Computed values

ordered Hf0.25Ti0.75O2 (C2/m); GW (G0W0@PBE); calculated band-gap energy: 3.4 eV
ordered Sn0.5Ge0.25Si0.25 (C2); DFT-PBE; calculated band-gap energy: 0.0 eV
layered hexagonal AlN (P63/mmc); PBEsol+D3(BJ); calculated band-gap energy: 3.4 eV; vs measured: AlN (hexagonal): band gap 6.2 eV (300 K, direct)
orthorhombic Cu2GeSe3 (010), 11.9 Å thick; DFT-PBEsol; calculated band-gap energy: 0.0 eV; vs measured: bulk Cu2GeSe3 (Imm2): band gap 0.78 eV (direct)
Al3Ni (111) (Pm-3m), 13.3 Å thick; DFT-PBEsol; calculated band-gap energy: 0.0 eV; vs measured: bulk Al3Ni (Pnma): band gap 0 eV (metallic, no gap)
NbSTe (R3m); DFT (LDA); calculated band-gap energy: 0.0 eV
ordered Si0.25Ge0.75O2 (P2); DFT-PBEsol; calculated band-gap energy: 2.6 eV
ordered In0.5Al0.5N (R-3m); DFT-PBEsol; calculated band-gap energy: 1.7 eV; vs measured: In0.5Al0.5N (alloy, wurtzite, P63mc): optical gap 2.56 eV (film, sputtered on sapphire, degenerate n-type 10^20-10^21 cm-3, Burstein-Moss shifted)
W3SiGe5 (010) (Fmm2), 7.1 Å thick; DFT-PBE; calculated band-gap energy: 0.0 eV
CdIn4As4S (11-20) (R3m), 8.7 Å thick; hybrid DFT (HSE06); calculated band-gap energy: 1.5 eV
Sc2InN3 (Immm), (010) surface, 6.8 Å film; DFT-PBEsol; calculated band-gap energy: 1.1 eV
beta-BiI; DFT (r2SCAN); calculated band-gap energy: 0.9 eV; vs measured: band gap 0.12 eV (at 316 K, by angle-resolved photoemission, on a single crystal)